| Crystal | Space group | System | Method | Calculated band gap [eV] | experimental value |
|---|---|---|---|---|---|
| Hg2SeTe | Amm2 | on the lattice of Cd2SeTe | PBE | 0.00 | - |
| Sn3SiC4 | P-43m, #215 | +1% equibiaxial strain in (001) | GW (G0W0@PBEsol) | 2.08 | - |
| Al4Mo3Ti3 | Amm2, #38 | - | PBEsol | 0.00 | - |
| RuNbSr2O6 | I4/m, #87 | - | HSEsol | 0.00 | - |
| BiSb3Pb4O14 | R-3m, #166 | - | HSE06@PBE | 2.20 | - |
| Sn3CuAu2 | Cm, #8 | - | PBEsol+D3(BJ) | 0.00 | - |
| AlH3 | R-3c | +2% uniaxial strain along [0001] | GW (G0W0@PBE) | 4.06 | unstrained AlH3 (R-3c): optical gap = 3.72 eV (powder, UV-vis diffuse reflectance absorption edge) |
| In2PAs | R3m, #160 | - | PBE+D2 | 0.00 | - |
| GaCuLi2As2 | R3m, #160 | at p = 10 GPa | PBEsol | 0.00 | - |
| SbBN2 | P-6m2, #187 | - | r²SCAN | 0.00 | - |
| AlB7N8 | Amm2 | - | rev-vdW-DF2 | 2.98 | - |
| WSe2 | P63/mmc | on the lattice of WS2 | HSE06@PBE | 1.11 | unstrained WSe2 (2H, P63/mmc): band gap = 1.2 eV (bulk, indirect) |
| ScGa5N6 | R3, #146 | in the Ga5AlN6 lattice | r²SCAN | 3.06 | - |
| AlNi8Ta3 | R3m, #160 | - | revPBE | 0.00 | - |
| AlIn3O6 | R3, #146 | biaxially strained by -3.6% in the (0001) plane, cell otherwise fixed | HSE06@PBE | 3.87 | - |
| Co2RuSi6 | P-3m1, #164 | at p = 5 GPa | LDA | 0.00 | - |